In experiments on Mn2Sb2O7 (Fd-3m), a = 10.12 Å (X-ray powder diffraction). DFT-PBEsol gives pyrochlore manganese pyroantimonate (remark: not the ground state) a lattice constant a of 10.16 Å. r²SCAN+D3(BJ) gives an I-on-Te substitution in rhombohedral Sb2Se2Te (R3m) (1 in every 7 substituted) a lattice constant a of 4.160 Å, a lattice constant c of 29.46 Å, a mean distance from the doped site to its 3 nearest neighbours of 3.219 Å and a change in volume per atom of 1.960 %.